Calculated properties

MACE-MPA-0 (machine-learned potential) run on Ta10CoCu (space group C2/m) finished: transverse elastic wave velocity in the polycrystal = 1.789 km s⁻¹, Debye temperature from elastic constants = 233.7 K
PBEsol+SOC run on orthorhombic CuGeO3, +1% biaxial strain in the (001) plane, other dimensions held (remark: not the ground state) finished: largest on-site spin moment = 0.612 μ_B, largest magnitude of the atomic orbital moment μL = 0.059 μ_B
HSE run on Cd3Zn4Se7 (space group R3m, no. 160) finished: calculated Eg = 1.71 eV
GGA-PBEsol run on MgSnHg2S4 (space group Cm, no. 8) finished: frequency of the lowest Γ-point optical mode (negative values denote imaginary frequencies) = 33.59 cm⁻¹
HSE run on KCoO2 (space group P4/nmm, no. 129), +1% biaxial strain in the (001) plane (remark: not the ground state) finished: a-axis length = 3.844 Å, c lattice constant = 7.936 Å, mass per unit volume = 3.683 g/cm^3, mean NN distance = 2.056 Å, shortest O–neighbor distance in the first coordination shell = 1.719 Å, longest O–X distance (X = first-shell neighbor) = 2.054 Å; vs measured: unstrained KCoO2 (tetragonal, P4/nmm): a = 3.81, c = 7.91 Å (powder diffraction), density = 3.65 g/cm³ (powder, directly measured, not X-ray density)
MS0 run on La2Ni (space group I4/mcm, no. 140) finished: heat of formation = -0.13 eV per atom
WC run on Mg2CdO3 (space group P-3m1, no. 164) finished: calculated minimum direct band gap = 2.174 eV
HSE run on Si4C3Ge (space group I-42m, no. 121), -0.5% uniaxial strain along [110] finished: mean lateral strain ε_lat = 0.087 %
r²SCAN run on Ca2MgN2 (space group Cc, no. 9) finished: one-third of the trace of the high-frequency dielectric tensor = 5.989, directionally averaged long-wavelength refractive index = 2.447
GGA-PBEsol run on Ti2VW (space group Fm-3m, no. 225) finished: elastic stiffness coefficient c12 = 132.2 GPa, elastic stiffness coefficient c44 = 36.20 GPa, largest on-site spin moment = 1.297 μ_B, isotropic Poisson ratio (VRH) = 0.394, longitudinal sound velocity vl (polycrystalline) = 4.734 km s⁻¹, transverse elastic wave velocity in the polycrystal = 1.978 km s⁻¹
GGA-PBEsol run on Ca2NiPtIn4 (space group Amm2, no. 38) finished: Debye temperature from elastic constants = 248.9 K
GGA-PBEsol run on Na2Hf3ZrN6 (space group Cm, no. 8) finished: compression modulus = 142 GPa
GGA-PBEsol run on BaLi3 (space group Pmmm, no. 47) finished: isotropic Poisson ratio (VRH) = 0.211, longitudinal sound velocity vl (polycrystalline) = 3.139 km s⁻¹, transverse elastic wave velocity in the polycrystal = 1.899 km s⁻¹, Debye temperature from elastic constants = 201.5 K
HSE run on ZnSi (space group R-3m, no. 166), on the lattice of ZnAl finished: calculated Eg = 0.00 eV
GGA-PBEsol run on KB2TaO6 (space group R-3, no. 148) finished: mean atomic volume = 12.6 Å³/atom
r²SCAN run on VCr3Se3S3 (space group P1) (remark: not the ground state) finished: mass per unit volume = 4.723 g/cm^3, mean NN distance = 2.441 Å, a-axis length = 6.174 Å, cell parameter along the b axis = 6.189 Å, c lattice constant = 6.604 Å, avg. distance from Se to its 4 NNs = 2.538 Å
HSE06+BSE run on cubic AlAs, -0.75% biaxial strain in the (001) plane finished: refractive index at 589 nm including excitonic effects = 3.396; vs measured: unstrained AlAs (sphalerite, F-43m): refractive index = 3.2 (at 540 nm)
GGA-PBEsol run on Ga3Al2AsP4 (space group Imm2, no. 44) finished: calculated Eg = 1.38 eV
r²SCAN run on In3Al2N4Sb (space group R3m, no. 160) finished: mean density of states in a window of roughly ±0.2 eV centred on EF = 0.108 states/eV per atom
PBEsol+DMFT run on VNi3 (space group I4/mmm, no. 139), on the lattice of TaNi3 finished: calculated Eg = 0.00 eV
SevenNet-0 (machine-learned potential) run on BaMn2PAs (space group I4mm, no. 107) (remark: without LO-TO splitting) finished: maximum zone-center phonon frequency (no LO-TO splitting) = 315 cm⁻¹
vdW-DF-cx run on TaVB4 (space group P6/mmm), 2 + 2 superlattice finished: mean atomic volume = 8.4 Å³/atom
r²SCAN+D4 run on Cd4Zn2SeS3Te2 (space group C2, no. 5) finished: directionally averaged hole effective mass (harmonic mean) = 0.282 mₑ, mixing energy relative to Cd2ZnS2Te and Cd2ZnSe2Te in the Imm2 structure = 1.590 meV per atom
vdW-DF-cx run on NiAu2Si (space group I-4m2, no. 119) (remark: doubtful: it includes the strain energy of another functional's geometry) finished: heat of formation = 0.05 eV per atom
MACE-MPA-0 (machine-learned potential) run on Sr2In2O5 (space group P4/mmm, no. 123) finished: elastic stiffness coefficient c11 = 143.8 GPa, elastic stiffness coefficient c12 = 153.7 GPa, elastic stiffness coefficient c13 = 52.63 GPa, elastic stiffness coefficient c33 = 136.8 GPa, elastic stiffness coefficient c44 = 27.47 GPa
HSE12s run on MoPd3 (space group P63/mmc, no. 194) (remark: without LO-TO splitting) finished: maximum zone-center phonon frequency (no LO-TO splitting) = 243 cm⁻¹
LAK run on Mg5Li (space group P-62m, no. 189) finished: mean density of states in a window of roughly ±0.2 eV centred on EF = 0.296 states/eV per atom
r²SCAN run on BaSrSn2N4 (space group I-4), -0.5% uniaxial strain along [110] finished: strain energy = 0.058 meV per atom, tension-positive uniaxial stress = -0.208 GPa
HSE run on BiSeO (space group I4/mmm, no. 139) finished: calculated Eg = 1.06 eV
r²SCAN run on BaCaNb2B8 (space group Immm, no. 71) finished: avg. distance from Ba to its 12 NNs = 2.973 Å
r²SCAN+D3(BJ) run on ZrSn2S3Se3 (space group P3m1, no. 156), +1.5% uniaxial strain along [11-20] (remark: without LO-TO splitting) finished: maximum zone-center phonon frequency (no LO-TO splitting) = 329 cm⁻¹
GFN1-xTB (tight binding) run on BN (space group Fmm2, no. 42) finished: mean atomic volume = 9.3 Å³/atom; vs measured: BN (F-43m): volume = 5.91 Å³/atom (diffraction)